Simulation summary

MgSnNi2 [Fm-3m]
functional: PET-OMat-S (machine-learned potential)
volume: 14.6 Å³/atom
expt.: volume 14.17 Å³/atom (diffraction)

hexagonal CeCuSi [P63/mmc]
functional: DFT-PBEsol
volume: 19.0 Å³/atom
expt.: volume 20.44 Å³/atom (diffraction)

trigonal ordered Mg0.25Hg0.75S [P3m1]
functional: DFT (r2SCAN)
volume: 25.2 Å³/atom

trigonal In3Ga3S3Te2Se [P31m]
functional: PET-OMat-S+D3(BJ) (machine-learned potential)
volume: 26.9 Å³/atom

tetragonal CuZnHgBS4 [I-4]
functional: MACE-MPA-0 (machine-learned potential)
volume: 18.4 Å³/atom

tetragonal WPd2Ag [P4/mmm]
functional: MACE-MPA-0 (machine-learned potential)
volume: 16.0 Å³/atom

orthorhombic ordered Cd0.5Zn0.5S0.75Se0.25 [Cmm2], +3.6% uniaxial strain along [010]
functional: DFT (LDA)
volume: 22.4 Å³/atom

cubic ScNi5 [F-43m]
functional: DFT (LDA)
volume: 11.5 Å³/atom
expt.: ScNi5 (P6/mmm): volume 12.34 Å³/atom (diffraction)

Rb2K2SeS [Pmn21]
functional: r²SCAN+D3(BJ)-ATM
volume: 33.5 Å³/atom

cubic Ba2Sb [Fm-3m]
functional: HISS+SOC
volume: 46.4 Å³/atom

rock-salt InN [Fm-3m]
functional: PET-OMAD-S (machine-learned potential)
volume: 12.6 Å³/atom
expt.: InN (P63mc): volume 15.39 Å³/atom (diffraction)

trigonal ordered NbTe0.5Se1.5 [P3m1]
functional: HSE06+D3(BJ)
volume: 20.9 Å³/atom